Calculated properties

[PET-MAD-S 1.6 (machine-learned potential)] NbTa2W8 (space group C2/m): shear modulus (Hill average) = 102.0 GPa, Young's modulus (Hill average) = 262.7 GPa, Poisson's ratio (Hill average) = 0.288, longitudinal speed of sound in a polycrystal = 4.400 km/s, transverse speed of sound in a polycrystal = 2.403 km/s, elastic Debye temperature = 313.7 K
[BEEF-vdW] V3Mo2Cr4 (space group #164): calculated band gap = 0.0 eV
[DFT-PBEsol] ScSiGeTaO8 (space group #119), (001) in-plane biaxial strain of +2.4%: volume = 11 Å³ per atom
[SCAN+rVV10] Bi2O2Te (space group I4/mmm), +1.6% biaxial strain in the (100) plane: density of states within about 0.2 eV of the Fermi level = 0.050 states/eV per atom, energy relative to the unstrained cell = 3.576 meV/atom, mean in-plane stress, positive in tension = 1.937 GPa
[WC] Zr2SiC (space group P63/mmc): density of states within about 0.2 eV of the Fermi level = 0.364 states/eV per atom
[r²SCAN+D3(BJ)-ATM] C4H11NO2S (space group Pmn21), +3.38% shear strain between [100] and [001]: hole mass (harmonic mean over directions) = 1.509 m_e, energy relative to the unstrained cell = 0.432 meV/atom, shear stress = 0.482 GPa
[PBEsol+D3] Na2BrI (space group #123): formation energy = -1.9 eV per atom
[DFT (LDA)] Pd7Cd (space group #225), +2.4% biaxial (110) strain at constant perpendicular cell length: density of states within about 0.2 eV of the Fermi level = 1.553 states/eV per atom
[DFT-PBEsol] Co3IrGe4 (space group C2/m): volume = 14 Å³ per atom
[DFT-PBEsol] Fe3Ni2 (space group #139): net magnetic moment = 1.7 μB per atom [measured: Fe0.6Ni0.4 (alloy, Fm-3m): saturation moment per atom = 1.8 μB (experimental value quoted from Swartzendruber et al.)]
[DFT-r2SCAN] NiSn (space group C2/m): elastic Debye temperature = 342.9 K
[DFT-HSE06] MgPtNiIn (space group #216), P = 6 GPa: density of states within about 0.2 eV of the Fermi level = 0.353 states/eV per atom, mean Fermi velocity = 9.645 10⁵ m/s
[r²SCAN+SOC] WAsS5 (space group #15), at the lattice parameters of WPS5: calculated band gap = 0.0 eV
[MACE-MPA-0 (machine-learned potential)] rutile tin dioxide (space group #136), (100) in-plane biaxial strain of -1.5%: energy relative to the unstrained cell = 4.482 meV/atom, mean in-plane stress, positive in tension = -3.827 GPa
[HSE06+D3(BJ)] 4Hb-tantalum disulfide, +3% [1-100] uniaxial strain: calculated band gap = 0.0 eV
[DFT-PBEsol] Mo2Sb3 (space group #167): bulk modulus = 104 GPa
[DFT-PBEsol] Bi4Se3 (space group #12): bulk modulus = 32 GPa
[DFT-HSE06] CoCuIn (space group #107): lowest optical phonon at the zone centre (negative if imaginary) = 154.4 cm⁻¹
[r²SCAN+D3(BJ)] C12H4N2Se2 (space group #2): mean electron effective mass = 1.77 electron masses
[SCAN+rVV10] Cd2Zn3Te5 (space group I-4m2): calculated smallest direct gap = 1.166 eV [measured: Cd0.4Zn0.6Te (alloy, zinc blende, F-43m): optical gap = 1.7 eV (film, direct; thermally evaporated, annealed at 400 C in Ar, UV-VIS-NIR spectroscopy)]
[DFT-PBEsol] B2 TiRu: density of states within about 0.2 eV of the Fermi level = 0.253 states/eV per atom, mean Fermi velocity = 7.354 10⁵ m/s
[rev-vdW-DF2] SnMo3S7Te (space group #156): volume = 20 Å³ per atom
[rMS-RPBEl] cubic perovskite BaNbO3 (space group #221), (110) in-plane biaxial strain of -2%: density of states within about 0.2 eV of the Fermi level = 0.247 states/eV per atom, energy relative to the unstrained cell = 11.18 meV/atom, mean in-plane stress, positive in tension = -6.469 GPa
[DFT-PBEsol] TaNbN2 (space group #164): density of states within about 0.2 eV of the Fermi level = 0.277 states/eV per atom, mean Fermi velocity = 4.336 10⁵ m/s
[DFT-r2SCAN] IrO2 (iridium oxide) (space group #205), P = 10 GPa: volume = 10 Å³ per atom [measured: IrO2 (P42/mnm) at ambient pressure: volume = 10.68 Å³/atom (diffraction)]
[PET-MAD-S 1.6 (machine-learned potential)] In5AlP6 (space group #6): volume = 25 Å³ per atom
[rev-vdW-DF2] CeOBiS2 (space group #129): formation energy = -1.9 eV per atom
[PET-OMat-S (machine-learned potential)] SnAg3Au3In5 (space group #156) (remark: without LO-TO splitting): highest zone-center phonon frequency = 174 cm⁻¹
[revTPSS] Ba2Al3GaO8 (space group P3) (remark: doubtful: it includes the strain energy of another functional's geometry): formation energy = -2.9 eV per atom
[DFT-r2SCAN] Ru5Co (space group #65): density of states within about 0.2 eV of the Fermi level = 1.035 states/eV per atom
[HSE06+D3] beta-indium monoselenide, P = 0.5 GPa: calculated smallest direct gap = 1.249 eV [measured: InSe (P63/mmc) at ambient pressure: band gap = 1.27 eV (300 K, optical absorption)]
[DFT-r2SCAN] Hf2Co3Ni4 (space group C2/m), -0.8% biaxial strain in the (010) plane: volume = 12 Å³ per atom